Computed values

formula & symmetry & functional & remark & result & experiment \\
\hline
Ca4 K4 Mn8 Sb5 Sn3 & P4mm & DFT-r2SCAN & - & maximum local magnetic moment 4.18 μ_B; volume magnetization μ$_{0M}$ 0.00 T; abs((N_↑ − N_↓)/(N_↑ + N_↓)) at E$_{F}$ 0.00 %; energy advantage of parallel spin alignment over the best alternative arrangement -209 meV per magnetic atom & - \\
hollandite KV$_{4}$O$_{8}$ & - & DFT-HSE06 & - & maximum local magnetic moment 1.48 μ_B; volume magnetization μ$_{0M}$ 0.40 T; energy advantage of parallel spin alignment over the best alternative arrangement 3 meV per magnetic atom & - \\
B4 Co1 Cr1 V3 & Cm & DFT-r2SCAN & the magnetic order is undecided & maximum local magnetic moment 0.40 μ_B; volume magnetization μ$_{0M}$ 0.00 T; abs((N_↑ − N_↓)/(N_↑ + N_↓)) at E$_{F}$ 0.00 %; energy advantage of parallel spin alignment over the best alternative arrangement -0.5 meV per magnetic atom & - \\
Dy4 Hf1 Mo3 O14 & R$\bar{3}$ & r2SCAN+U & 4f moments left out; the magnetic order is undecided & maximum local magnetic moment 1.13 μ_B; volume magnetization μ$_{0M}$ 0.25 T; energy advantage of parallel spin alignment over the best alternative arrangement 0.0 meV per magnetic atom & - \\
Cu1 Mg4 O5 & I4/m & r2SCAN+U & - & maximum local magnetic moment 0.68 μ_B; volume magnetization μ$_{0M}$ 0.00 T; energy advantage of parallel spin alignment over the best alternative arrangement -113 meV per magnetic atom & - \\
rhodium orthovanadate & Cc & r2SCAN+U & - & maximum local magnetic moment 0.79 μ_B; volume magnetization μ$_{0M}$ 0.00 T & - \\
Al2 B2 Mn2 Pd1 & Cmmm & DFT-r2SCAN & - & maximum local magnetic moment 2.52 μ_B; volume magnetization μ$_{0M}$ 0.00 T; abs((N_↑ − N_↓)/(N_↑ + N_↓)) at E$_{F}$ 0.00 %; energy advantage of parallel spin alignment over the best alternative arrangement -98 meV per magnetic atom & - \\
Ca1 Mg1 Mn2 O4 & Pmn2$_{1}$ & DFT-r2SCAN & - & maximum local magnetic moment 3.89 μ_B; volume magnetization μ$_{0M}$ 0.00 T; energy advantage of parallel spin alignment over the best alternative arrangement -117 meV per magnetic atom & - \\
B2 Co3 Tb1 & P6/mmm & r2SCAN+rVV10 & 4f moments left out & maximum local magnetic moment 0.61 μ_B; volume magnetization μ$_{0M}$ 0.00 T; abs((N_↑ − N_↓)/(N_↑ + N_↓)) at E$_{F}$ 0.00 %; energy advantage of parallel spin alignment over the best alternative arrangement -16 meV per magnetic atom & ordered moment 5.4 μB (for Tb, neutron scattering), saturation moment per atom 1.15 μB \\
Co2 Fe1 Ni3 Pt3 & C2 & DFT-r2SCAN & - & maximum local magnetic moment 3.24 μ_B; volume magnetization μ$_{0M}$ 1.06 T; abs((N_↑ − N_↓)/(N_↑ + N_↓)) at E$_{F}$ 59 %; energy advantage of parallel spin alignment over the best alternative arrangement 58.9 meV per magnetic atom & - \\
ZrCuSiAs-type LaMnAsO & - & DFT-r2SCAN & - & maximum local magnetic moment 3.91 μ_B; volume magnetization μ$_{0M}$ 0.00 T; energy advantage of parallel spin alignment over the best alternative arrangement -475 meV per magnetic atom & ordered moment 3.34 μB (ZrCuSiAs type, for Mn, neutron scattering) \\
Co1 N4 Sc6 & I4/mmm & DFT-r2SCAN & the magnetic order is undecided & maximum local magnetic moment 1.25 μ_B; volume magnetization μ$_{0M}$ 0.03 T; abs((N_↑ − N_↓)/(N_↑ + N_↓)) at E$_{F}$ 45 %; energy advantage of parallel spin alignment over the best alternative arrangement 1 meV per magnetic atom & - \\
Ta9Fe21Al10 & P4/nmm & DFT-r2SCAN & the magnetic order is undecided & maximum local magnetic moment 2.66 μ_B; volume magnetization μ$_{0M}$ 0.19 T; abs((N_↑ − N_↓)/(N_↑ + N_↓)) at E$_{F}$ 33 %; energy advantage of parallel spin alignment over the best alternative arrangement 0.0 meV per magnetic atom & - \\
I1 Se1 Ti1 & P2$_{1}$/c & r2SCAN+rVV10 & the magnetic order is undecided & maximum local magnetic moment 0.84 μ_B; volume magnetization μ$_{0M}$ 0.14 T; abs((N_↑ − N_↓)/(N_↑ + N_↓)) at E$_{F}$ 100 %; energy advantage of parallel spin alignment over the best alternative arrangement 1 meV per magnetic atom & - \\
Co3 Fe10 Si11 & P3 & DFT-r2SCAN & - & maximum local magnetic moment 2.98 μ_B; volume magnetization μ$_{0M}$ 0.68 T; abs((N_↑ − N_↓)/(N_↑ + N_↓)) at E$_{F}$ 33 %; energy advantage of parallel spin alignment over the best alternative arrangement 19 meV per magnetic atom & - \\
Ba2Fe4OS5 & Pmm2 & DFT-r2SCAN & - & maximum local magnetic moment 3.08 μ_B; volume magnetization μ$_{0M}$ 0.00 T; energy advantage of parallel spin alignment over the best alternative arrangement -91 meV per magnetic atom & - \\